Calculated properties

1. PdNi (Pmmn): PBE volume 13.3 Å³ per atom
2. CsK3Cl4 (Pm-3m): PBE volume 35.9 Å³ per atom
3. Sn3Ge5 (Cm): r²SCAN volume 27.4 Å³ per atom
4. gallium phosphide (GaP): PET-OMAD-S (machine-learned potential) volume 20.1 Å³ per atom [experiment: volume 20.24 Å³/atom (diffraction)]
5. Hf3ZrNb4N8 (P-6m2): PBEsol volume 10.9 Å³ per atom
6. α′-CoFe: PBE volume 11.5 Å³ per atom [experiment: volume 11.66 Å³/atom (diffraction)]
7. CdAlGaS4 (I-4): PET-OMAD-S (machine-learned potential) volume 22.1 Å³ per atom
8. Ga3As2Sb (C2): PBEsol volume 24.5 Å³ per atom
9. BaMg2PbSb (Pmm2): PBEsol volume 29.5 Å³ per atom
10. In2Ga2AsN3 (Fmm2): PET-OMAD-S (machine-learned potential) volume 15.8 Å³ per atom
11. MnFeAlGaF10 (Cm): PBEsol volume 12.0 Å³ per atom
12. In2Sc3N5 (Immm): PBEsol volume 11.8 Å³ per atom
13. InGa2Sn3 (I-4m2): PET-OMAD-S (machine-learned potential) volume 23.9 Å³ per atom
14. zircon-type BTaO4: PET-MAD-S 1.6 (machine-learned potential) volume 8.8 Å³ per atom [experiment: volume 8.82 Å³/atom (diffraction)]
15. Ti2SiGe (C2/m): LDA volume 14.5 Å³ per atom
16. TiNbSi4 (P21/m): PBEsol volume 14.3 Å³ per atom
17. AlInGa2P3As (Pm): PBE volume 23.1 Å³ per atom
18. FeNiB2 (Pmn2_1): PBEsol volume 7.7 Å³ per atom
19. hexagonal Pd2Ge (P-62m): SevenNet-l3i5 (machine-learned potential) volume 15.5 Å³ per atom
20. indium disilicate (In2Si2O7) (Fd-3m): PBE volume 9.9 Å³ per atom [experiment: In2Si2O7 (C2/m): volume 11.89 Å³/atom (300 K, diffraction)]
21. CdZnSSe (P3m1): MACE-MPA-0 (machine-learned potential) volume 24.9 Å³ per atom
22. Fe3Ni2 (Immm): PBE volume 11.5 Å³ per atom
23. PbAs2O6 (P-31m): PBE volume 13.2 Å³ per atom
24. Hf2SiGeO8 (Immm): PBE volume 10.8 Å³ per atom
25. spinel cadmium chromium selenide: PBEsol volume 21.8 Å³ per atom [experiment: volume 22.12 Å³/atom (diffraction)]
26. GeC3 (P-4m2): PBEsol volume 8.6 Å³ per atom
27. NaLiS2 (P3m1): PET-OMat-S (machine-learned potential) volume 19.7 Å³ per atom
28. strontium titanate (SrTiO3) (R3m): PBEsol volume 11.8 Å³ per atom [experiment: SrTiO3 (Pm-3m): volume 11.85 Å³/atom (diffraction)]
29. Ti2PtNiSi2 (Pmc2_1): MACE-MPA-0 (machine-learned potential) volume 14.2 Å³ per atom
30. strontium indium sulfide (SrIn2S4) (Cccm): PET-OMat-S+D3(BJ) (machine-learned potential) volume 25.4 Å³ per atom [experiment: SrIn2S4 (Fddd): volume 25.66 Å³/atom (diffraction)]
31. NbMo (Cmmm): PBE volume 16.8 Å³ per atom
32. Fe2SnGe (P-6m2): PBEsol volume 15.4 Å³ per atom